| crystal | symmetry | case | lab value | method | result |
|---|---|---|---|---|---|
| Mo4Se3Te5 | Cm | - | - | DFT-LDA | calculated lowest direct band-gap energy E_dir 0.913 eV |
| silver cyanide (AgCN) | P6mm | - | - | DFT-LDA | calculated lowest direct band-gap energy E_dir 2.767 eV |
| Sc2S2Se | Immm | +1.5% shear strain between [001] and [100] | - | hybrid DFT (HSE06) | calculated lowest direct band-gap energy E_dir 2.619 eV; hole effective mass (harmonic mean over directions) 0.342 m0; strain energy 0.501 meV per atom; shearing stress 0.670 GPa |
| Cs₂TeCl₄Br₂ | I4/mmm | - | - | DFT (r2SCAN) | calculated lowest direct band-gap energy E_dir 2.800 eV |
| MgAuCl₃ | R3̄ | lattice parameters set to MgAgCl₃ values | - | B3LYP | calculated lowest direct band-gap energy E_dir 4.032 eV |
| Ge4Sb2S7 | R-3m | - | - | hybrid DFT (HSE06) | calculated lowest direct band-gap energy E_dir 0.569 eV |
| Ba2LaAcO4I2 | Amm2 | - | - | B3LYP | calculated lowest direct band-gap energy E_dir 5.101 eV; 50th-percentile optical transition energy 8.980 eV |
| KTlO | C2/m | -1.2% [010] uniaxial strain | - | mBJ | calculated lowest direct band-gap energy E_dir 2.706 eV |
| ZrOs2Sn | Fm-3m | - | - | r²SCAN+SOC | calculated lowest direct band-gap energy E_dir 0.573 eV |
| wolframite-type magnesium tungstate | - | (001)-plane biaxial strain: +0.5% | unstrained MgWO4 (wolframite, P2/c): band gap = 4.06 eV (direct, optical absorption) | hybrid DFT (HSE06) | calculated lowest direct band-gap energy E_dir 4.963 eV; hole effective mass (harmonic mean over directions) 2.375 m0; strain energy 0.269 meV per atom; average in-plane normal stress (+ tensile, − compressive) 1.292 GPa |
| In₂Si₂S₅O | Cm | - | - | DFT (r2SCAN) | calculated lowest direct band-gap energy E_dir 1.627 eV |
| GaSe₂ | P1 | +1.6% [100] uniaxial strain | - | M08-HX | calculated lowest direct band-gap energy E_dir 4.082 eV |
| PbMg₅Se₄Te₂ | P3m1 | - | - | B3LYP | calculated lowest direct band-gap energy E_dir 2.649 eV |
| Ag4CuCl5 | R3m | +2.4% biaxial strain in the (0001) plane, other dimensions held | - | hybrid DFT (HSE06) | calculated lowest direct band-gap energy E_dir 2.082 eV; strain energy 4.874 meV per atom; average in-plane normal stress (+ tensile, − compressive) 1.312 GPa |
| InSeO₃F | P1̄ | lattice parameters set to ScSeO₃F values | - | MN15 | calculated lowest direct band-gap energy E_dir 6.589 eV; 50th-percentile optical transition energy 12.10 eV |
| RbKC2O2 | Cmcm | +1.5% uniaxial strain along [010] | - | DD-r²SCANH | calculated lowest direct band-gap energy E_dir 5.145 eV |
| Sr₃Bi₂O₄Te₂ | R3̄m | - | - | HISS+SOC | calculated lowest direct band-gap energy E_dir 0.847 eV |
| BaSr₂Ti₃O₉ | P4/mmm | (100)-plane biaxial strain: +1% | - | hybrid DFT (HSE06) | calculated lowest direct band-gap energy E_dir 3.507 eV |
| Mg₂Sc₂S₃Te₂ | P3̄m1 | - | - | HSE06+D3 | calculated lowest direct band-gap energy E_dir 2.721 eV |
| Hf₂PtS₂Se₄ | Cm | +1% [001] uniaxial strain | - | GW (G0W0 from PBEsol) | calculated lowest direct band-gap energy E_dir 1.598 eV |
| RbTlAu2I4 | I222 | - | - | hybrid DFT (HSE06) | calculated lowest direct band-gap energy E_dir 3.768 eV |
| NaBrF2 | R-3m | -1.2% biaxial strain in the (0001) plane | - | DFT (PBEsol) | calculated lowest direct band-gap energy E_dir 1.449 eV |
| LiNbO2 | P63/mmc | -3% uniaxial strain along [1-100] | - | B3PW91 | calculated lowest direct band-gap energy E_dir 2.653 eV |
| Hf₄ZrSSe₉ | P3m1 | - | - | sX-LDA | calculated lowest direct band-gap energy E_dir 1.467 eV |
| thiourea (CH₄N₂S) | P2₁/c | under 2 GPa pressure | - | DFT-LDA | calculated lowest direct band-gap energy E_dir 4.121 eV |
| X2-yttrium orthosilicate | C2/c | - | optical gap = 6.69 eV (8 K) | LAK | calculated lowest direct band-gap energy E_dir 5.447 eV |
| C10H10Fe | P21/c | at 1 GPa | - | optB88-vdW | calculated lowest direct band-gap energy E_dir 2.568 eV |
| Ca2NF | Fd-3m | - | - | hybrid DFT (HSE06) | calculated lowest direct band-gap energy E_dir 2.963 eV |
| gold(III) chloride (AuCl₃) | P2₁/c | (001)-plane biaxial strain: +2.25% | - | HSE06+D3(BJ) | calculated lowest direct band-gap energy E_dir 2.549 eV; 50th-percentile optical transition energy 6.063 eV |
| C7H3F2N | P21/m | at 3 GPa | - | GW (G0W0 from PBE) | calculated lowest direct band-gap energy E_dir 5.459 eV |
| Ag2ZnGeSe2Te2 | C2 | on the lattice of Ag2ZnSiSe2Te2 | - | mBJ | calculated lowest direct band-gap energy E_dir 0.561 eV |
| Sc₅GaN₆ | P4/mmm | - | - | PBEsol0 | calculated lowest direct band-gap energy E_dir 1.726 eV |